DFT results

DFT (r2SCAN) predicts that In6Ir (space group P4/mmm, no. 123) (at 1 GPa) (remark: doubtful) has a density of states within about 0.2 eV of the Fermi energy of 0.463 states/eV per atom.

DFT (PBEsol) gives Sr2P2O7 (space group C2/m) (+1.12% shear strain between [001] and [010]) a theoretical E_gap of 4.96 eV.

DFT (PBEsol) predicts that AlCo2Si (space group Fm-3m, no. 225) (-0.8% biaxial strain in the (110) plane) (remark: without LO-TO splitting) has an ω_max(Γ) of 384 cm-1.

PET-OMat-S (machine-learned potential) gives PbCsCO3F (space group P-6m2, no. 187) a V/N of 18.8 Å³ per atom. When PbCsCO3F (P-6m2) is measured, the volume is 18.35 Å³/atom (293 K, diffraction).